Calculated properties

Task: estimate the r²SCAN result for the (100) facet of Nb6Ni16Si7 G phase (top layer 4 Si, then Nb).
Answer: work function 4.7 eV

Task: estimate the r²SCAN result for the (110) facet of weberite-type Ag2Te2O7 (top layer O, then O and 2 O).
Answer: work function 6.9 eV

Q: What does r2SCAN+rVV10 give for the (01-12) facet of ScInSe2 (R3m) (top layer Se, then Sc, Se and In)?
A: The work function is 5.1 eV.

Q: What does r²SCAN give for the (110) facet of Ca6Ag16N (Im-3m) (top layer half a plane of Ca, then Ag)?
A: The work function is 3.3 eV.

Q: What does r²SCAN give for the (001) facet of SmAgAs2 (P4/nmm) (top layer 2 As, then Sm)?
A: The work function is 5.9 eV.

Task: estimate the r²SCAN result for the (111) surface of MnAl10 (Fd-3m) (ending in 6 Al over 3 Al).
Answer: work function 4.1 eV

Q: What does r²SCAN give for the (0001) facet of ErCuGe (P63mc) (top layer Cu, then Ge)?
A: The work function is 5.0 eV.

Q: What does r²SCAN give for the (001) facet of HfRh4Zn2Ga (P4/mmm) (top layer ZnGa, then 2 Rh)?
A: The work function is 3.2 eV.

Task: estimate the r2SCAN+rVV10 result for the (101) facet of PtNb8S20 (C2/m) (top layer S, then 3 S).
Answer: work function 5.5 eV

Task: estimate the r²SCAN result for the (110) surface of ScNi (Pm-3m) (ending in ScNi over ScNi).
Answer: work function 3.6 eV

Q: What does r²SCAN give for the (110) surface of Dy2Au2In (P4/mbm) (ending in half a plane of In over Dy)?
A: The work function is 3.9 eV.

Q: What does r²SCAN give for the (100) facet of Mn2TaAl (Fm-3m) (top layer 2 Mn, then TaAl)?
A: The work function is 3.7 eV.

Task: estimate the r²SCAN result for the (001) facet of Ba2Cu3AuSb4 (P-4m2) (top layer Cu, then 2 Sb).
Answer: work function 4.3 eV

Q: What does r²SCAN give for the (100) surface of Zr2TiZn3 (P4/mmm) (ending in Zr2Ti over 3 Zn)?
A: The work function is 3.9 eV.

Task: estimate the r²SCAN result for the (001) facet of DyPd2Si2 (I4/mmm) (top layer Si, then 2 Pd).
Answer: work function 4.6 eV

Task: estimate the r²SCAN result for the (110) surface of YMn4Al8 (I4/mmm) (ending in half a plane of Mn over 2 Al).
Answer: work function 4.3 eV

Task: estimate the r²SCAN result for the (111) facet of Sc3ZnO (Pm-3m) (top layer O, then Sc3Zn).
Answer: work function 4.4 eV

Task: estimate the r²SCAN result for the (20-1) facet of FeNi (C2/m) (top layer Fe, then Ni).
Answer: work function 4.1 eV

Q: What does r²SCAN give for the (110) facet of Pt5Ga3 (Cmmm) (top layer half a plane of Ga, then Pt)?
A: The work function is 4.9 eV.

Task: estimate the r²SCAN result for the (0001) facet of Ca3ScAl8 (R3m) (top layer half a plane of Ca, then 3 Al and Sc).
Answer: work function 2.4 eV

Q: What does r²SCAN give for the (0001) facet of Zr9Mo4B (P63/mmc) (top layer half a plane of Mo, then 3 Zr)?
A: The work function is 3.3 eV.

Q: What does r²SCAN give for the (101) facet of FePd3Pt4 (I4/mmm) (top layer Pt, then Pd, Pt and Pd)?
A: The work function is 5.2 eV.

Task: estimate the r2SCAN+rVV10 result for the (0001) surface of Ni2Te (P-3m1) (ending in Te over Ni).
Answer: work function 4.2 eV

Q: What does r²SCAN give for the (101) facet of BaRu2P2 (I4/mmm) (top layer half a plane of Ba, then Ru)?
A: The work function is 2.9 eV.

Task: estimate the r²SCAN result for the (10-10) facet of ScRhAs (P-62m) (top layer half a plane of Rh, then ScRhAs).
Answer: work function 4.1 eV

Q: What does r2SCAN+rVV10 give for the (11-1) facet of AsTeSe4 (C2/m) (top layer half a plane of Se, then Se and AsTe)?
A: The work function is 5.2 eV.

Task: estimate the r²SCAN result for the (001) facet of Au2AgAl (P4/mmm) (top layer Au, then Al).
Answer: work function 4.8 eV

Q: What does r²SCAN give for the (100) facet of A15 V3Ir (Pm-3n) (top layer half a plane of V, then V2Ir)?
A: The work function is 4.4 eV.

Q: What does r²SCAN give for the (100) surface of Ta2NbMoB4 (Amm2) (ending in NbB over TaB)?
A: The work function is 3.5 eV.

Q: What does r²SCAN give for the (0001) facet of Ti (P6/mmm) (top layer 2 Ti, then Ti)?
A: The work function is 3.6 eV.
As measured, Ti (P63/mmc) has a work function of 4.6 eV ((0001) face).

Q: What does r²SCAN give for the (001) facet of W5Mo (Cmmm) (top layer W2Mo, then 3 W)?
A: The work function is 4.8 eV.

Q: What does r²SCAN give for the (001) surface of YbPd2Ge2 (I4/mmm) (ending in Ge over 2 Pd)?
A: The work function is 4.5 eV.